Calculated properties

compound  symmetry  case  measured  method  result
CsCuI4  Cm  -  -  r²SCAN+rVV10  min. optical phonon freq. (Γ point) 32 cm^-1; highest Γ-point phonon frequency without LO–TO splitting 177 cm^-1
dolomite-type barium titanium borate  -  -  -  r2SCAN  ε∞ 3.82; min. optical phonon freq. (Γ point) 89 cm^-1; highest Γ-point phonon frequency including LO–TO splitting 1403 cm^-1; lowest polar phonon frequency 89 cm^-1; birefringence in the static limit 0.33
KBOC  R3m  gap: HSE06, wavelength: 532, thickness: 500  size of the birefringence 0.0464 (single crystal, at 1064 nm, minimum deviation)  an independent-particle absorption spectrum (r²SCAN, shifted to HSE06's gap)  calculated optical absorption edge minus bandgap 0.09 eV; polarization anisotropy of the absorption onset 0.09 eV; absorption coefficient at 532 nm 0.00 per μm; theoretical maximum solar cell efficiency for a film 500 nm thick 0.0 %; refractive index at 532 nm 1.58; double refraction for 532 nm light 0.041
LaSbO₂Cl₂  Cm  -  -  r2SCAN  magnetic moment 0.00 μ_B/atom
CaPbTi₂O₆  Pmn2₁  -  -  HSE06  calculated E_gap 2.88 eV
majindeite (Mg₂Mo₃O₈)  -  -  -  r²SCAN with independent particles and HSE06's gap, where absorption reaches 1 per μm  threshold energy hν for an absorption coefficient of 1 per micron 2.98 eV
Pd₂B  P3̄m1  -  Pd2B (Pnnm): volume 12.47 Å³/atom (diffraction)  r2SCAN  volume 12.8 A^3/atom
Sc₂InC MAX phase  -  -  -  r²SCAN+rVV10  integrated solar absorptance A_sol of an optically flat surface 47 %; plasmonic figure of merit −ε′/ε″ at 633 nm 0.01; reflectance at 633 nm 53 %; daylight transmittance at a film thickness of 10 nm 38 %; 633 nm reflectivity contrast between light polarizations 18 points